Calculated properties

r2SCAN+U+rVV10 predicts that CrI3 (P63/mcm, No. 193) has a maximum local moment m_max of 3.12 Bohr magnetons, a saturation magnetization of 0.00 T and an energetic preference for ferromagnetism over the lowest-lying alternative ordering of -7 meV per magnetic atom. Measurements on CrI3 (P3112) find a saturation magnetisation of 0.269 T. Measurements on CrI3 (R-3) find an ordered moment of 3 μB (for Cr, 4 K, neutron powder diffraction).
r2SCAN+U predicts that Ni2Te3O8 (C2/c) has a maximum local moment m_max of 1.70 Bohr magnetons, a saturation magnetization of 0.00 T and an energetic preference for ferromagnetism over the lowest-lying alternative ordering of -8 meV per magnetic atom.
r2SCAN meta-GGA gives V3Te4 (C2/m, No. 12) (remark: the magnetic order is undecided) a maximum local moment m_max of 2.31 Bohr magnetons, a saturation magnetization of 0.48 T, an absolute spin polarisation at the Fermi level of 98 % and an energetic preference for ferromagnetism over the lowest-lying alternative ordering of 1 meV per magnetic atom.
r2SCAN meta-GGA gives Fe4Ni (Fmmm, No. 69) a maximum local moment m_max of 2.85 Bohr magnetons, a saturation magnetization of 2.32 T, an absolute spin polarisation at the Fermi level of 66 % and an energetic preference for ferromagnetism over the lowest-lying alternative ordering of 36 meV per magnetic atom. In the lab, Fe0.8Ni0.2 (alloy) shows a saturation moment per atom of 2.22 μB.
r2SCAN meta-GGA predicts that Cs3MnH5 (I4/mcm) has a maximum local moment m_max of 3.44 Bohr magnetons, a saturation magnetization of 0.00 T and an energetic preference for ferromagnetism over the lowest-lying alternative ordering of -7 meV per magnetic atom.
r2SCAN meta-GGA predicts that Zr2CoNi (Amm2) has a maximum local moment m_max of 0.91 Bohr magnetons, a saturation magnetization of 0.00 T, an absolute spin polarisation at the Fermi level of 0.00 % and an energetic preference for ferromagnetism over the lowest-lying alternative ordering of -10 meV per magnetic atom.
r2SCAN+U predicts that Na4NiO4 (P-1, No. 2) has a maximum local moment m_max of 1.25 Bohr magnetons and a saturation magnetization of 0.20 T.
r2SCAN meta-GGA gives Hf6In2N (P-3m1, No. 164) (remark: the magnetic order is undecided) a maximum local moment m_max of 0.07 Bohr magnetons, a saturation magnetization of 0.08 T, an absolute spin polarisation at the Fermi level of 30 % and an energetic preference for ferromagnetism over the lowest-lying alternative ordering of 2 meV per magnetic atom.
r2SCAN meta-GGA predicts that Sc5Tc (C2/m, No. 12) has a maximum local moment m_max of 0.19 Bohr magnetons, a saturation magnetization of 0.00 T, an absolute spin polarisation at the Fermi level of 0.00 % and an energetic preference for ferromagnetism over the lowest-lying alternative ordering of -8 meV per magnetic atom.
r2SCAN+U gives Ca2TaMoO6 (P21/c, No. 14) a maximum local moment m_max of 1.70 Bohr magnetons, a saturation magnetization of 0.00 T and an energetic preference for ferromagnetism over the lowest-lying alternative ordering of -14 meV per magnetic atom.
r2SCAN meta-GGA predicts that MnPd7Ge2 (I4/mmm, No. 139) has a maximum local moment m_max of 4.27 Bohr magnetons, a saturation magnetization of 0.00 T, an absolute spin polarisation at the Fermi level of 0.00 % and an energetic preference for ferromagnetism over the lowest-lying alternative ordering of -25 meV per magnetic atom.
r2SCAN+U gives SrW2O6 (C2/m, No. 12) (remark: the magnetic order is undecided) a maximum local moment m_max of 0.45 Bohr magnetons, a saturation magnetization of 0.18 T and an energetic preference for ferromagnetism over the lowest-lying alternative ordering of 0.0 meV per magnetic atom.
HSEsol predicts that AlTi2O5 (Cmcm, No. 63) has a maximum local moment m_max of 0.59 Bohr magnetons, a saturation magnetization of 0.00 T and an energetic preference for ferromagnetism over the lowest-lying alternative ordering of -7 meV per magnetic atom.
HSE06 hybrid DFT gives MnN (R3m) a maximum local moment m_max of 3.31 Bohr magnetons, a saturation magnetization of 0.00 T and an energetic preference for ferromagnetism over the lowest-lying alternative ordering of -58 meV per magnetic atom. Experiment gives MnN (theta-MnN, tetragonally distorted NaCl type, I4/mmm) an ordered moment of 3.3 μB (for Mn, 300 K, neutron powder diffraction).
r2SCAN meta-GGA predicts that Zn3CoFe8O16 (P-4m2, No. 115) has a maximum local moment m_max of 3.91 Bohr magnetons, a saturation magnetization of 0.00 T and an energetic preference for ferromagnetism over the lowest-lying alternative ordering of -65 meV per magnetic atom.
r2SCAN+U predicts that NiAlTeO6 (Pc, No. 7) has a maximum local moment m_max of 1.05 Bohr magnetons, a saturation magnetization of 0.00 T and an energetic preference for ferromagnetism over the lowest-lying alternative ordering of -1 meV per magnetic atom.
r2SCAN+U gives BaMn2Fe4O11 (P63/mmc, No. 194) a maximum local moment m_max of 3.95 Bohr magnetons, a saturation magnetization of 0.24 T and an energetic preference for ferromagnetism over the lowest-lying alternative ordering of -99 meV per magnetic atom.
r2SCAN meta-GGA gives CsCl-type YS a maximum local moment m_max of 0.37 Bohr magnetons, a saturation magnetization of 0.20 T, an absolute spin polarisation at the Fermi level of 5 % and an energetic preference for ferromagnetism over the lowest-lying alternative ordering of 7 meV per magnetic atom.
r2SCAN meta-GGA gives SrCoRuO5 (C2/c) a maximum local moment m_max of 2.59 Bohr magnetons and a saturation magnetization of 0.11 T.
r2SCAN meta-GGA predicts that Ti11O14 (C2/m, No. 12) (remark: the magnetic order is undecided) has a maximum local moment m_max of 0.54 Bohr magnetons, a saturation magnetization of 0.00 T and an absolute spin polarisation at the Fermi level of 0.00 %.
r2SCAN meta-GGA predicts that WMn3B4 (Pm, No. 6) has a maximum local moment m_max of 2.54 Bohr magnetons, a saturation magnetization of 1.15 T, an absolute spin polarisation at the Fermi level of 9 % and an energetic preference for ferromagnetism over the lowest-lying alternative ordering of 75 meV per magnetic atom.
r2SCAN meta-GGA gives CuMnGaSe3 (Cm) a maximum local moment m_max of 4.23 Bohr magnetons, a saturation magnetization of 0.00 T and an energetic preference for ferromagnetism over the lowest-lying alternative ordering of -48 meV per magnetic atom.
r2SCAN+U predicts that BiFe(BO3)2 (R-3, No. 148) has a maximum local moment m_max of 4.07 Bohr magnetons, a saturation magnetization of 0.00 T and an energetic preference for ferromagnetism over the lowest-lying alternative ordering of -9 meV per magnetic atom.
r2SCAN meta-GGA predicts that BaNiN (Pnma, No. 62) has a maximum local moment m_max of 0.49 Bohr magnetons, a saturation magnetization of 0.00 T, an absolute spin polarisation at the Fermi level of 0.00 % and an energetic preference for ferromagnetism over the lowest-lying alternative ordering of -23 meV per magnetic atom.